DFT results

crystal, space group, system, experiment, theory, remark, result
ellisite (Tl₃AsS₃), -, -, volume = 26.41 Å³/atom (diffraction), DFT (r2SCAN), -, volume 27.6 Å³ per atom
orthorhombic TaWSi₄, Cmmm, "(010) surface plane, slab thickness = 12.0 Å", -, optB86b-vdW, doubtful: it includes the strain energy of another functional's geometry, surface energy 2.48 J/m²
rhombohedral HfTiCO, R3m, -, -, r2SCAN+rVV10, -, density of states within about 0.4 eV of the Fermi level 0.345 states/eV per atom
triclinic KLiNb₂O₆, P1, "substitutional tantalum impurity at the niobium site (TaNb) (3-fold site), 1/6 substitution", -, PBE+U, -, calculated widest gap near the Fermi level 3.945 eV; calculated gap between filled and empty levels 3.945 eV
NbCrN, P4/nmm, "Mn substituting for Cr, 1 in 8", -, DFT-PBEsol, doubtful: it includes the strain energy of another functional's geometry, substitution energy 0.17 eV
Sn3GeO8, C222, -, -, revTPSS, -, volume 13.1 Å³ per atom
SrMgCuSb2, P3m1, "(11-20) surface, 4.4 Å film", -, DFT-PBEsol, -, calculated band gap 0.00 eV
orthorhombic WSiGe, Cmmm, -, -, DFT (LDA), -, formation energy -0.21 eV per atom
monoclinic Te₅Se, C2, "(100) surface plane, slab thickness = 11.8 Å", -, hybrid DFT (HSE06), -, calculated smallest direct gap 1.179 eV
Cu2CdSnO4, C2/m, "(010) surface, 8.1 Å film", -, MACE-MPA-0 (machine-learned potential), -, surface energy 0.73 J/m²
CuPt-ordered In₂PAs, -, "substitutional lead impurity at the indium site (PbIn) (next to 3 As and 1 P), 1/14 substitution", -, DFT (r2SCAN), doubtful, substitution energy 1.37 eV
hexagonal TaWS₄, P-6m2, "neutral tungsten vacancy (VW), 24-atom simulation cell, with respect to the elemental phases", -, MACE-MPA-0 (machine-learned potential), doubtful: it includes the strain energy of another functional's geometry, formation energy 4.12 eV